Simulation summary

Compound & Space group & Method & Computed E_g [eV] & measured \\
\hline
Li2MgSnSe4 & I-4 & HSE06 & 2.81 & Li2MgSnSe4 (orthorhombic): band gap 2.62 eV \\
orthorhombic LiF & Pnma & r²SCAN & 9.31 & LiF (Fm-3m): band gap 14.2 eV (bulk) \\
monoclinic MgWO₄ & C2/m & HSE06 & 5.86 & MgWO4 (wolframite, monoclinic, P2/c): band gap 4.06 eV \\
Zn11Mn6Fe6O32 & R-3m & r2SCAN+U & 1.57 & - \\
rhombohedral Li₂Ca₂MgSn₂Te₆ & R3̄m & HSE06 & 1.30 & - \\
monoclinic MgCd₃GeS₆ & Cc & HSE06 & 2.75 & - \\
inverse perovskite Ba₃GeO & Pnma & G0W0 with spin-orbit coupling & 0.69 & optical gap 0.58 eV (at an unstated temperature, by diffuse reflectance, on a polycrystal) \\
cubic BaLaAlHfO₆ & F4̄3m & r²SCAN & 3.91 & - \\
SrO & P63/mmc & HSE06 & 4.87 & SrO (Fm-3m): band gap 6.0 eV \\
tetragonal Ca₄LaPd₃ & I4/mcm & r²SCAN & 0.00 & - \\
SrSnS2 & R-3m & r²SCAN & 1.60 & - \\
orthorhombic SrGeOSe₂ & P2₁2₁2₁ & HSE06 & 3.55 & band gap 3.16 eV (orthorhombic) \\